Computed values

SiCl3 (space group C2/m), sheared by +2.25% between the [010] and [100] axes
functional: r²SCAN+D3(BJ)
lowest zone-centre optic mode frequency (negative when imaginary): 27.97 cm⁻¹

YInGa2N4 (space group Cm)
functional: DFT-PBE
⟨d⟩ from the In site to its 6 NNs: 2.339 Å

MgZnO2 (space group Pmma), -1% biaxial strain in the (100) plane
functional: GLLB-SC
calculated smallest direct gap: 4.426 eV
experiment: MgZnO2 (alloy, P63mc): band gap = 4.5 eV (film)

ZnGeO2 (space group P4mm), constrained to the SnGeO2 lattice
functional: PBE0@PBE
calculated smallest direct gap: 3.611 eV